DFT results

Within r2SCAN, a (130)-oriented surface of PdZnIn [Cmcm] (remark: on (130), O next to In, H to Pd) is found to have a r²SCAN barrier height ΔE‡ for dissociating adsorbed H2O of 0.89 eV, a dissociative adsorption barrier of gas-phase H2O (r2SCAN) of 0.61 eV and a H2O dissociation TS energy (r2SCAN) of 0.613 eV.
A (101)-oriented surface of Cu2PS4 [I-42m] was studied in the study of adsorption in HSE06+D4 (starting from r²SCAN's structures), where its H* adsorption energy ΔE_ads (hybrid DFT, HSE06+D4) equals -0.77 eV, its S* adsorption energy ΔE_ads (hybrid DFT, HSE06+D4) equals 0.55 eV and its HSE06-D4 adsorption energy of H relative to that of S equals -1.32 eV.
As2Te2Se [R-3m] was studied in HSE06, where its theoretical electronic band gap equals 0.82 eV. When As2Te2Se (amorphous) is measured, the optical gap is 0.89 eV (optical absorption edge).
Within r²SCAN+DMFT on the frontier bands at 600 K, paramagnetic, perovskite YTiO3 [Pnma] (bands: r2scan, kelvin: 600) is found to have a paramagnetic gap from DMFT on the frontier bands of 1.8 eV and a long-lived local moment along one axis from paramagnetic DMFT on the frontier bands of 1 μ_B. In experiments on YTiO3 (orthorhombic perovskite, Pnma), the band gap is 1.0 eV (Mott gap).
Within r2SCAN, a (112)-oriented surface of LaNi2Si2 [I4/mmm] is found to have an adsorption energy of intact H2O (r²SCAN) of -0.88 eV.
Within HSE06, Ca7NbSi2N9 [P21/m] is found to have a theoretical minimum direct energy gap of 3.16 eV.
Within r2SCAN, Sr4Nb2O9 [P63/m] is found to have a density of 4.80 g/cm3, a formation energy with respect to competing phases of -5 meV atom⁻¹ and an E_coh per atom of 6.22 eV/atom.
A (40-1)-oriented surface of Cs3Hg4 [C2/m] was studied in r²SCAN+rVV10, where its E_surf equals 0.24 J/m².
Within the study of adsorption in HSE06+D4 (starting from r²SCAN+rVV10's structures), a (010)-oriented surface of ZrGeTe3 [Pnma] is found to have a CO adsorption energy (HSE06+D4) of -0.79 eV.
Sr2Bi2S5 [P-3m1] was studied in G₀W₀@r²SCAN (with r²SCAN's spin-orbit coupling added), where its theoretical min. direct gap (G0W0, incl. SOC) equals 1.33 eV and its smallest vertical gap minus band gap by single-shot GW including spin-orbit effects equals 0.00 eV.
Within r2SCAN, Na2GaBO4 [I-4] (ISPIN = 1) is found to have a shear modulus G of 51.6 GPa and a modulus of elasticity in tension of 134 GPa.
Sr3TeO6 [R-3] was studied in PBEsol, where its density equals 5.44 g/cm3.
Within r²SCAN, against HSE06's band edges, silicon on the arsenic site in BeZnSi2As4 [I-4] is found to have an acceptor transition level relative to the valence band maximum of 0.16 eV and a deepest defect level measured from the nearest band edge of 0.16 eV.
Within the study of adsorption in HSE06 (starting from r²SCAN's structures), a (110)-oriented surface of thortveitite-type In2Si2O7 is found to have an E_ads of OH (HSE06) of 2.22 eV.
h-DyMnO3 was studied in r2SCAN, where its average volume per atom equals 12.3 Å³/atom. In experiments on it, the volume is 12.64 Å³/atom (diffraction).
A (100)-oriented surface of Mg [P4132] was studied in r²SCAN+rVV10, where its electron work function equals 3.71 eV. Measurements on Mg (P63/mmc) find a work function of 3.63 eV (contact potential).